DFT results

At the hybrid DFT (HSE06) level, K2TlPO4 (space group Imm2) (+1.5% biaxial strain in the (001) plane) shows a calculated smallest direct gap of 5.074 eV, a directional harmonic mean hole mass ⟨1/mh*⟩⁻¹ of 1.252 mₑ, an energy difference ΔE with respect to the unstrained lattice of 1.305 meV/atom and a mean biaxial stress (tension positive) of 0.982 GPa.

At the DFT (LDA) level, a nanosheet of ordered SnS0.5Se1.5 shows a calculated smallest direct gap of 0.847 eV.

At the sX-LDA level, M'-type YTaO4 (+1.2% shear strain between [100] and [010]) shows a calculated smallest direct gap of 5.768 eV. Experimentally, unstrained YTaO4 (C2/c) has a band gap of 5.0 eV (transmittance).

According to hybrid DFT (HSE06), Be2Hg3S4Se (space group Imm2) has a calculated smallest direct gap of 1.409 eV.

At the vdW-DF3-opt2 level, SiTe (space group C2) (+0.5% uniaxial strain along [100]) shows a calculated smallest direct gap of 0.485 eV.

According to evGW@r²SCAN, YIn3B4O12 (space group R32) (at 16 GPa) has a calculated smallest direct gap of 7.350 eV.

At the rev-vdW-DF2 level, TePCl (space group P3m1) (on the lattice of TeAsCl) shows a calculated smallest direct gap of 0.785 eV.

According to RS-DDH, Ag3TlZrS4 (space group P-43m) (on the lattice of Ag3TlTiS4) has a calculated smallest direct gap of 3.716 eV.

At the hybrid DFT (HSE06) level, LaCuSeSO8 (space group P3m1) shows a calculated smallest direct gap of 2.360 eV.

According to MGGAC, La2AsPO8 (space group I-4) has a calculated smallest direct gap of 5.466 eV.

According to DD-r²SCANH+SOC, BeZnSeTe (space group Pmm2) (-3% biaxial strain in the (010) plane) has a calculated smallest direct gap of 2.159 eV.

At the HSEsol level, a nanosheet of ordered NaBr0.5I0.5 shows a calculated smallest direct gap of 5.120 eV.